tetragonal TiZrCa2O6 (P4mm)
functional: rigid-ion Morse (force field)
remark: doubtful: it relaxed to a cell whose proportions differ from the given one's by over 8%
bulk modulus: 181 GPa

GaAlO3 (Imma)
functional: DFT (PBEsol)
bulk modulus: 211 GPa

tetragonal NiRu2Fe2 (I4mm)
functional: PET-OMat-S (machine-learned potential)
bulk modulus: 134 GPa

rhombohedral AlInPSb (R3m), at 3 gigapascals
functional: r2SCAN meta-GGA
bulk modulus: 73 GPa

orthorhombic NiPt2Ge2 (Amm2)
functional: MACE-MPA-0 (machine-learned potential)
bulk modulus: 154 GPa

NaTiAs (P4/nmm), on the lattice of NaMnAs
functional: DFT (PBEsol)
bulk modulus: 68 GPa

Au2In2SeS3 (C2)
functional: r2SCAN meta-GGA
bulk modulus: 23 GPa

LaNiCdSi (Cmmm)
functional: SevenNet-0 (machine-learned potential)
bulk modulus: 77 GPa

tetragonal CuBa2TeO6 (I4/m), at the lattice parameters of Sr2CuTeO6
functional: DFT (PBEsol)
bulk modulus: 141 GPa

monoclinic Nb3TaC4 (C2/m)
functional: MACE-MPA-0 (machine-learned potential)
bulk modulus: 347 GPa

rhombohedral AsSbSe3 (R3m)
functional: DFT-LDA
bulk modulus: 50 GPa

orthorhombic SiGe (Pmm2)
functional: SevenNet-0 (machine-learned potential)
bulk modulus: 71 GPa

R8 Ge
functional: PET-OMAD-S (machine-learned potential)
bulk modulus: 58 GPa
experimental value: Ge (diamond, Fd-3m): bulk modulus 75 GPa (single crystal, adiabatic)

orthorhombic Ta3Pt2Nb (Pmc21)
functional: PET-OMat-S (machine-learned potential)
bulk modulus: 208 GPa

CdHgI4 (C2/m)
functional: DFT-LDA
bulk modulus: 24 GPa

monoclinic Cr3Nb2Ti3N8 (Pm)
functional: SevenNet-0 (machine-learned potential)
bulk modulus: 188 GPa

cubic IrCuPt (F-43m)
functional: PET-OMat-S (machine-learned potential)
bulk modulus: 192 GPa

CsCl-type TiCo
functional: DFT (PBE)
bulk modulus: 166 GPa
experimental value: bulk modulus 154 GPa

orthorhombic Sn8AgNi (C222)
functional: SevenNet-l3i5 (machine-learned potential)
bulk modulus: 42 GPa

tetragonal SmNaS2 (P4/mmm)
functional: PET-OMat-S (machine-learned potential)
bulk modulus: 60 GPa

cubic Ti2CoO4 (Fd-3m)
functional: MACE-MPA-0 (machine-learned potential)
bulk modulus: 162 GPa

trigonal Ga5CdLi6 (P3m1)
functional: SevenNet-0 (machine-learned potential)
bulk modulus: 35 GPa

hexagonal TiS2 (P63/mmc)
functional: PBE+D3(BJ)
bulk modulus: 50 GPa
experimental value: TiS2 (P-3m1): bulk modulus 45.9 GPa (by x-ray diffraction under pressure)

tetragonal Pb5STe4 (I4/mmm)
functional: PET-OMAD-S (machine-learned potential)
bulk modulus: 41 GPa